{"compound": "Al7Ru9", "space_group": "Pm-3m, cubic", "method": "DFT (r2SCAN)", "mass density [g/cm^3]": 8.51, "decomposition energy (negative if stable) [meV per atom]": 18, "cohesion energy [eV/atom]": 5.72, "density of states at the Fermi energy [per eV per atom]": 0.68}
{"compound": "ordered Ba0.5Sr0.5Zr0.5Ti0.5N2", "space_group": "P4mm, tetragonal", "method": "hybrid DFT (HSE06)", "calculated minimum vertical gap between the valence and conduction bands [eV]": 2.05, "calculated band-gap energy (incl. SOC) [eV]": 2.01}
{"compound": "Al4Re7Mo", "space_group": "Cm, monoclinic", "method": "DFT (r2SCAN)", "RMS Fermi velocity vF,rms [10⁵ m/s]": 4.95, "plasma frequency ωp along a [eV]": 4.52, "plasma energy along the b direction [eV]": 4.43, "plasma energy along the c direction [eV]": 4.10}
{"compound": "NiGeAs", "space_group": "Pmn2_1, orthorhombic", "method": "DFT (r2SCAN)", "mass density [g/cm^3]": 7.30, "decomposition energy (negative if stable) [meV per atom]": 37, "cohesion energy [eV/atom]": 3.99, "density of states at the Fermi energy [per eV per atom]": 0.18}
{"compound": "KAg23Ni7InF48", "space_group": "P-1", "method": "r2SCAN+U", "shear modulus [GPa]": 15, "E-modulus [GPa]": 41}
{"compound": "Nb2Sc6C7", "space_group": "C2, monoclinic", "method": "DFT (r2SCAN)", "net magnetic moment μ [Bohr magnetons per atom]": 0.00}
{"compound": "BaLaCuH4O", "space_group": "Ama2", "method": "DFT (r2SCAN)", "net magnetic moment μ [Bohr magnetons per atom]": 0.00}
{"compound": "Ni3HgN", "space_group": "Pm-3m", "method": "DFT (r2SCAN)", "mass density [g/cm^3]": 11.44, "density of states at the Fermi energy [per eV per atom]": 0.491}
{"compound": "CoHf4(AsO4)6", "space_group": "R-3", "method": "r2SCAN+U", "mean atomic volume [Å³ per atom]": 15.1}
{"compound": "Nb12Sb7Te21", "space_group": "R3m, rhombohedral", "method": "r2SCAN+rVV10", "mean atomic volume [Å³ per atom]": 24.0}
{"compound": "B2 CsCl", "method": "evGW0 from r2SCAN", "minimum vertical QP gap in eigenvalue-only self-consistent GW with fixed W (evGW0) [eV]": 8.74, "experiment": "band gap = 8.3 eV"}
{"compound": "Cd3Te2Cl2", "space_group": "C2/c, monoclinic", "method": "r2SCAN+rVV10", "calculated minimum vertical gap between the valence and conduction bands [eV]": 1.61}
{"compound": "VNiLiO4", "space_group": "P4_122, tetragonal", "method": "DFT (r2SCAN)", "mean atomic volume [Å³ per atom]": 9.7}
{"compound": "MnAlTi5TaO16", "space_group": "Cmm2", "method": "r2SCAN+U", "shear modulus [GPa]": 123, "E-modulus [GPa]": 314}
{"compound": "bixbyite-type Bi2O3", "method": "DFT (r2SCAN)", "net magnetic moment μ [Bohr magnetons per atom]": 0.00}
{"compound": "TaHfB4", "space_group": "R3m, rhombohedral", "method": "DFT (r2SCAN)", "formation energy from the elements [eV/atom]": -0.88}
{"compound": "WZn2MgO6", "space_group": "R3, rhombohedral", "method": "hybrid DFT (HSE06)", "calculated minimum vertical gap between the valence and conduction bands [eV]": 4.51, "calculated band-gap energy (incl. SOC) [eV]": 4.12}
{"compound": "PtCoFe2", "space_group": "P4/mmm, tetragonal", "method": "DFT (r2SCAN)", "net magnetic moment μ [Bohr magnetons per atom]": 0.00}
{"compound": "HgLi2Cl4", "space_group": "Fd-3m, cubic", "method": "r2SCAN+rVV10", "net magnetic moment μ [Bohr magnetons per atom]": 0.00}
{"compound": "Co16Nb15TiGe12Si4", "space_group": "Pm, monoclinic", "method": "DFT (r2SCAN)", "mean atomic volume [Å³ per atom]": 13.7}
{"compound": "MgLu4Cs2Te8", "space_group": "Pmma, orthorhombic", "system": "(100) facet", "method": "r2SCAN+rVV10", "ionization potential (semilocal DFT) [eV]": 4.76, "E_vac − E_CBM (semilocal DFT) [eV]": 3.44}
{"compound": "PtGaSi", "space_group": "F-43m", "system": "(111) surface", "method": "DFT (r2SCAN)", "E_surf [J m⁻²]": 1.00}
{"compound": "ordered In0.5Ga0.5N", "space_group": "P-42_1m, tetragonal", "method": "DFT (r2SCAN)", "mean atomic volume [Å³ per atom]": 13.3}
{"compound": "Ga2InO3N", "space_group": "R3m, rhombohedral", "method": "hybrid DFT (HSE06)", "calculated minimum vertical gap between the valence and conduction bands [eV]": 2.65, "calculated band-gap energy (incl. SOC) [eV]": 2.64, "mass density [g/cm^3]": 6.53, "decomposition energy (negative if stable) [meV per atom]": 29}